formula & space group & case & functional & remark & result & experiment \\
\hline
tetragonal ordered Ge$_{0.625}$Si$_{0.375}$ & No. 115 & neutral Si-on-Ge antisite (Si$_{Ge}$) (site 1 of 3), 32-site supercell, μ_Ge at the Ge-rich limit & DFT-PBEsol & - & formation energy 0.0 eV & - \\
PtBi2 & Pnnm & - & DFT-HSE06 & - & calculated band gap 0.0 eV & PtBi2 (Pa-3): band gap 0 eV (a metal, no gap) \\
tetragonal Sn$_4$S$_5$ & No. 87 & neutral missing Sn atom (V$_{Sn}$), 36-site supercell, μ_S at the S-rich limit & MACE-MPA-0 (machine-learned potential) & - & formation energy 0.2 eV & - \\
Y5Bi4Se & I4/m & - & MGGAC & - & density of states within about 0.4 eV of the Fermi level 0.239 states/eV per atom & - \\
monoclinic Ag$_3$Al(100) surface & No. 12 & film thickness 10.0 Å & DFT-HSE06 & - & calculated band gap 0.0 eV & - \\
monoclinic Y$_7$Ga$_3$N$_2$ & No. 10 & Sn replacing Ga (Sn$_{Ga}$) (16-fold site), site fraction 1/6 & DFT (LDA) & doubtful: it includes the strain energy of another functional's geometry & substitution energy -0.8 eV & - \\
monoclinic RuSbAs(010) surface & No. 14 & film thickness 9.6 Å & DFT-r2SCAN & - & mean distance to the nearest neighbour 2.485 Å; distance between the film's outermost nuclei 8.417 Å; shortest distance between two atoms 2.347 Å & - \\
cubic MnRhCoZn & No. 216 & - & PBEsol+DMFT & - & largest lasting moment of a d shell in the paramagnet 3.333 μB; largest instantaneous moment of a d shell 3.542 μB & - \\
Mo2STe3 & P3m1 & neutral Te vacancy (site 2 of 3), 24-atom cell, from the pure elements & r2SCAN+rVV10 & doubtful: it includes the strain energy of another functional's geometry & formation energy 2.5 eV & - \\
hexagonal Sc$_3$Ru$_2$PdIn$_3$(10-10) surface & No. 189 & film thickness 19.8 Å & MS-PBEl & doubtful: it includes the strain energy of another functional's geometry & surface energy 1.5 J/m2 & - \\
orthorhombic In$_4$BiP$_3$ & No. 74 & - & DFT-r2SCAN & - & mean distance from P to its 4 nearest neighbours 2.596 Å & - \\
Mg4IrCu & P4/mmm & neutral C interstitial, 24-atom cell, from the pure elements & r2SCAN+SOC & - & formation energy 1.5 eV & - \\
orthorhombic ordered MgS$_{0.25}$Te$_{0.75}$ & No. 25 & neutral missing Mg atom (V$_{Mg}$) (next to 4 Te), 32 atoms/cell & AM05 & doubtful: the moment doesn't fit the electron count, so bands are partly filled on this k-mesh & calculated widest gap near the Fermi level 1.523 eV; calculated gap between filled and empty levels 0.000 eV & - \\
tetragonal Pd$_9$Sn$_2$Bi & No. 123 & neutral Sn-on-Pd antisite (Sn$_{Pd}$) (site 3 of 4), pure-element reservoirs, 24-atom supercell & PET-OMAD-S (machine-learned potential) & - & formation energy 1.4 eV & - \\
USbTe & P4/nmm & neutral Sb vacancy, 24-atom cell & DFT-HSE06 & - & density of states within about 0.4 eV of the Fermi level 0.384 states/eV per atom; spin polarisation near the Fermi level 67.75 %; largest spin moment on one atom 2.589 μB & - \\
trigonal Cs$_2$ScCoBr$_6$ & No. 164 & - & DFT-PBEsol & - & mean electron effective mass 0.84 m_e & - \\